Within SevenNet-l3i5 (machine-learned potential), the (110) CdCa₃O₄ surface (P4/mmm, tetragonal) (film thickness 9.5 Å) is found to have a surface energy of 0.60 J/m2.

Ga₃PtY (I-4m2, tetragonal) was studied in LDA, where its density of states within about 0.4 eV of the Fermi level equals 0.385 states/eV per atom.

Within AM05, the (001) ordered W₀.₅Mo₀.₅ surface (P2₁/m, monoclinic) (film thickness 20.7 Å) is found to have a density of states within about 0.2 eV of the Fermi level of 0.619 states/eV per atom.

Within r²SCAN+rVV10, a sheet of Sn₂MgGeO₄ (Pm, monoclinic) (1-layer slab) is found to have a computed band gap of 2.71 eV.

Within GGA-PBE, the (010) PdPtSi₂ surface (P2₁/m, monoclinic) (film thickness 5.4 Å) is found to have a mean distance to the nearest neighbour of 2.406 Å, a distance between the film's outermost nuclei of 3.412 Å and a shortest distance between two atoms of 2.384 Å.

NiAs-type CuSn was studied in r²SCAN, where its density of states within about 0.2 eV of the Fermi level equals 0.293 states/eV per atom and its mean Fermi velocity equals 11.85 10⁵ m/s.

ordered Sn₀.₂₅Si₀.₂₅Ge₀.₅ (Cm, monoclinic) was studied in GGA-PBEsol, where its transverse speed of sound in a polycrystal equals 2.525 km/s and its elastic Debye temperature equals 282.4 K.

Neutral Al on the P site (next to 3 Ga and 1 P) in ordered Ga₀.₅Al₀.₅P (R3m, rhombohedral) (vs. pure elements, 28 atoms/cell) was studied in LDA (remark: doubtful: it includes the strain energy of another functional's geometry), where its formation energy equals 1.89 eV.

the (110) diamond-cubic germanium surface (slab thickness 14.3 Å, H-passivated) was studied in r²SCAN, where its electron affinity equals 3.56 eV.

BaPbZr2O6 (Pmm2) was studied in GGA-PBEsol, where its computed widest gap near the Fermi level equals 3.358 eV and its computed gap between filled and empty levels equals 3.358 eV.

Sb replacing Sn in ordered Sn₀.₁₂₅Si₀.₈₇₅ (R3, rhombohedral) (1-in-4 replacement) was studied in GGA-PBE, where its substitution energy equals 0.27 eV.

Within SevenNet-l3i5 (machine-learned potential), zirconium silicate (ZrSiO₄) (F-43m, cubic) is found to have a volume of 24.1 Å³/atom. In the lab, ZrSiO4 (I41/amd) shows a volume of 10.97 Å³/atom (diffraction).

Within PBE+D2, the (0001) δ-Ni₂Al₃ surface (film thickness 9.8 Å) (remark: doubtful: it includes the strain energy of another functional's geometry) is found to have a surface energy of 2.09 J/m2.

NiCoO₂ (R-3m, rhombohedral) was studied in GGA-PBEsol (remark: not the ground state), where its lattice constant a equals 2.852 Å and its lattice constant c equals 15.04 Å.

Within GGA-PBE, Te replacing Cl in a sheet of lead chloride (PbCl₂) (with 12.5% tellurium) is found to have a computed widest gap near the Fermi level of 2.215 eV and a computed gap between filled and empty levels of 0.000 eV.

Neutral C on the Al site (4-fold site) in rhombohedral aluminum carbide ((0001)-oriented, in-plane biaxial strain of -1.5%, supercell size 28 atoms) was studied in TPSS (remark: doubtful: the moment doesn't fit the electron count, so bands are partly filled on this k-mesh), where its net spin moment of the cell equals 0.896 μB and its largest spin moment on one atom equals 0.231 μB.

Within GGA-PBE, a neutral missing Au atom in sodium tetrafluoroaurate (NaAuF₄) (I4/mcm, tetragonal) (24 atoms per supercell) (remark: doubtful) is found to have a net spin moment of the cell of 1 μB.

Neutral Ge on the C site (site 2 of 2) in ordered Ge₀.₅Si₄.₅C (Pm, monoclinic) (vs. pure elements, 24 atoms/cell) was studied in GGA-PBE (remark: doubtful: it includes the strain energy of another functional's geometry), where its formation energy equals 0.90 eV.

Within GGA-PBEsol, BiAuAgK₄Sb (Cm, monoclinic) is found to have a computed band gap of 1.00 eV.

Within GGA-PBEsol, the (110) NiFeB surface (Fmmm, orthorhombic) (film thickness 3.6 Å) is found to have a surface energy of 2.73 J/m2.

A sheet of Bi₃SbS₂Te₄ (Cm, monoclinic) (2-layer) was studied in rev-vdW-DF2 (remark: doubtful), where its electron affinity equals 4.60 eV.

β-sodium disulfide was studied in GGA-PBE, where its computed band gap equals 1.25 eV.

AgCo (P-6m2, hexagonal) was studied in WC, where its net magnetic moment equals 0.85 μB/atom.

the (11-20) AlCu₂Ni surface (P3m1, trigonal) (film thickness 6.7 Å) was studied in EAM (force field), where its surface energy equals 1.57 J/m2.